DFT results

Crystal & Space group & System & Theory & Result & lab value \\
\hline
EuRh3Ge2 & Imma & - & PBE+U & largest on-site spin moment 6.710 Bohr magnetons & - \\
PbAg₂GeSe₄ & I4̄, No. 82 & uniaxial [110] strain of +2% & HSE06@PBE & computed E_gap 1.09 eV & - \\
GeBi₃SbS₇ & P3m1, No. 156 & - & optB88-vdW & conduction-band effective mass 0.24 m0 & - \\
Ti9Nb & P-6m2 & +3% uniaxial strain along [0001] & r2SCAN & cell volume per atom 17.6 A^3/atom & - \\
AlLuLa₂O₆ & C2/m, No. 12 & uniaxial strain ∥ [001]: +1.6%, transverse dimensions constant & LDA & direction-averaged hole mass m_h (harmonic mean) 1.310 m0; energy relative to the unstrained structure 3.205 meV per atom; uniaxial stress σ (positive in tension) 5.585 GPa & - \\
Al₃P₂As & Pmn2₁, No. 31 & - & PBE & lattice constant a 3.946 Å; b-axis length 11.85 Å; cell length c 5.571 Å; mass per unit volume 2.777 g/cm^3; mean nearest-neighbour (NN) spacing 2.397 Å & - \\
VBi₂SbO₈ & I4̄, No. 82 & - & LAK & direction-averaged hole mass m_h (harmonic mean) 1.330 m0 & - \\
Au3Se2 & P4mm & - & PBE & cell volume per atom 22.0 A^3/atom & - \\
Ga₆ZnSiN₈ & P4̄2m, No. 111 & - & PET-OMat-S (machine-learned potential) & lowest ω_opt(Γ) (< 0 if imaginary) 139.9 cm⁻¹ & - \\
NbCu & Pm3̄m, No. 221 & - & revPBE & mean magnitude of the group velocity on the Fermi surface 3.877 10⁵ m/s & - \\
antipolar orthorhombic HfO₂ & - & - & PBE & computed direct band gap 4.117 eV & HfO2 (monoclinic, P21/c): smallest direct gap = 5.61 eV (powder, 300 K, diffuse reflectance) \\
TiSnS2Se2 & P3m1 & - & LDA & formation energy -0.87 eV per atom & - \\